Simulation summary

* wolframite-type NiMoO4, under uniaxial strain of +1.6% in the [010] direction: GGA-PBEsol volume 10 Å³/atom
* cubic LiLuNiSi in F-43m, #216: HSE06 hybrid DFT volume 14 Å³/atom
* rhombohedral Fe3Pd4 in R3, #146: r2SCAN meta-GGA volume 14 Å³/atom
* orthorhombic CaCu3PdZn2 in Fmm2, #42, +1.6% biaxial strain parallel to (001): r2SCAN meta-GGA volume 15 Å³/atom
* tetragonal LiTiPt2 in P4/mmm, #123: GGA-PBEsol volume 14 Å³/atom
* tetragonal Sr5Mn5O13 in P4/m, #83: GGA-PBEsol (remark: not the ground state) volume 12 Å³/atom [experiment: volume 12.29 Å³/atom (293 K, diffraction)]
* cubic MgTiNi4 in F-43m, #216: GGA-PBEsol volume 12 Å³/atom
* 6R-TaS2: r2SCAN+D3(BJ) volume 19 Å³/atom [experiment: TaS2 (Fmm2): volume 35.06 Å³/atom (diffraction)]
* orthorhombic SrMn3O4 in Cmmm, #65: r2SCAN meta-GGA volume 14 Å³/atom
* Ta3W4 in R3m: EAM (force field) volume 17 Å³/atom
* hexagonal CHI3 in P6_3, #173, P = 3 GPa: HSE06+D3 volume 25 Å³/atom
* tetragonal Y4Rh2Co2BC in I4/mmm, #139, under uniaxial strain of -0.5% in the [001] direction: HSE06 hybrid DFT (remark: doubtful) volume 18 Å³/atom